| crystal | symmetry | method | result | experimental value |
|---|---|---|---|---|
| Be6SeS5 | P31m | HSE06+D3 | ρ_calc 2.502 g/cm^3; average nearest-neighbor distance 2.088 Å; unit-cell parameter a 6.011 Å; c lattice constant 6.222 Å; Se–neighbour distance averaged over the 4 closest atoms 2.227 Å; S–neighbour distance averaged over the 4 closest atoms 2.103 Å | - |
| Sc2Fe3RuC2P2 | Cm | r²SCAN | ρ_calc 6.091 g/cm^3; average nearest-neighbor distance 1.983 Å; unit-cell parameter a 10.47 Å; b lattice parameter 3.516 Å; c lattice constant 6.586 Å; lattice angle β of the conventional cell 90.88 ° | - |
| MgHg3SeTe3 | P1 | r²SCAN | ρ_calc 6.721 g/cm^3; average nearest-neighbor distance 2.747 Å; Hg–neighbour distance averaged over the 4 closest atoms 2.803 Å | - |
| CsRbNbI6 | F-43m | r²SCAN | ρ_calc 4.589 g/cm^3; average nearest-neighbor distance 3.093 Å; unit-cell parameter a 11.58 Å; Cs–neighbour distance averaged over the 12 closest atoms 4.095 Å; Rb–neighbour distance averaged over the 12 closest atoms 4.095 Å | - |
| Cs2NaLaBr5Cl | I4mm | PBEsol | ρ_calc 3.886 g/cm^3; average nearest-neighbor distance 3.044 Å; unit-cell parameter a 8.129 Å; c lattice constant 11.16 Å; Cl–neighbour distance averaged over the 2 closest atoms 2.710 Å; Br–neighbour distance averaged over the 2 closest atoms 2.874 Å | - |
| BaCa3La2N4 | Pm | r2SCAN+D3(BJ) | ρ_calc 4.228 g/cm^3; average nearest-neighbor distance 2.504 Å; unit-cell parameter a 6.427 Å; b lattice parameter 3.703 Å; c lattice constant 9.999 Å; lattice angle β of the conventional cell 102.5 ° | - |
| Sr3SiN3 | R-3 | r²SCAN | ρ_calc 4.334 g/cm^3; average nearest-neighbor distance 2.126 Å; unit-cell parameter a 9.565 Å; c lattice constant 9.660 Å; Si–neighbour distance averaged over the 3 closest atoms 1.781 Å | - |
| Mg2La2N2SO | Pm | r²SCAN | ρ_calc 4.486 g/cm^3; average nearest-neighbor distance 2.175 Å; O–neighbour distance averaged over the 2 closest atoms 2.033 Å; S–neighbour distance averaged over the 2 closest atoms 2.444 Å | - |
| Gd2Pd4Si3Ge | Amm2 | PBEsol | ρ_calc 8.720 g/cm^3; average nearest-neighbor distance 2.532 Å; unit-cell parameter a 5.868 Å; b lattice parameter 5.844 Å; c lattice constant 9.963 Å; Si–neighbour distance averaged over the 5 closest atoms 2.415 Å | - |
| BaSeAsPO8 | Cm | r²SCAN | ρ_calc 4.324 g/cm^3; average nearest-neighbor distance 1.733 Å; unit-cell parameter a 8.132 Å; b lattice parameter 5.389 Å; c lattice constant 7.923 Å; lattice angle β of the conventional cell 95.25 ° | - |
| Hf2TaZr3GaBi2 | Amm2 | r²SCAN | ρ_calc 10.98 g/cm^3; average nearest-neighbor distance 2.824 Å; unit-cell parameter a 3.982 Å; b lattice parameter 13.05 Å; c lattice constant 7.561 Å; Hf–neighbour distance averaged over the 12 closest atoms 3.118 Å | - |
| Rb8Na4BiAs3 | Imm2 | PBEsol | ρ_calc 3.401 g/cm^3; average nearest-neighbor distance 3.360 Å; unit-cell parameter a 5.495 Å; b lattice parameter 22.60 Å; c lattice constant 9.510 Å; Bi–neighbour distance averaged over the 3 closest atoms 3.256 Å | - |
| Co4P4TeSe3 | Pc | HSE06 | ρ_calc 6.623 g/cm^3; average nearest-neighbor distance 2.259 Å; unit-cell parameter a 5.627 Å; b lattice parameter 5.714 Å; c lattice constant 11.29 Å; lattice angle β of the conventional cell 90.33 ° | - |
| RaSr2Cd6As6 | P-31m | HSE06 | ρ_calc 6.264 g/cm^3; average nearest-neighbor distance 2.819 Å; unit-cell parameter a 7.825 Å; c lattice constant 7.625 Å; Ra–neighbour distance averaged over the 6 closest atoms 3.300 Å; Sr–neighbour distance averaged over the 6 closest atoms 3.253 Å | - |
| Al2Te5 | I4/m | HSE06 | ρ_calc 5.024 g/cm^3; average nearest-neighbor distance 2.695 Å; unit-cell parameter a 8.145 Å; c lattice constant 6.895 Å; Al–neighbour distance averaged over the 4 closest atoms 2.642 Å | - |
| MgCu2-type LaCo2 | - | r²SCAN | ρ_calc 8.650 g/cm^3; average nearest-neighbor distance 2.742 Å; unit-cell parameter a 7.333 Å; Co–neighbour distance averaged over the 6 closest atoms 2.593 Å | a = 7.449 Å |